Formula; Symmetry; Case; Theory; Result; experimental value
Mg3Cd3S4Se2; P3m1; -; N12-SX; volume per atom 25.1 Å³ per atom; -
CS14; R-3m; -; rVV10; volume per atom 25.4 Å³ per atom; volume 25.30 Å³/atom (diffraction)
Ta6C5; C2/m; -2% (001) biaxial strain; r²SCAN; "density of electronic states g(E) within roughly 0.4 eV on either side of the Fermi level 0.301 states/eV per atom; strain energy Es 16.60 meV per atom; direction-averaged in-plane stress σip (positive for tension) -11.43 GPa"; -
BaMgW2O8; I-4m2; -; DSH; calculated direct band gap 7.575 eV; -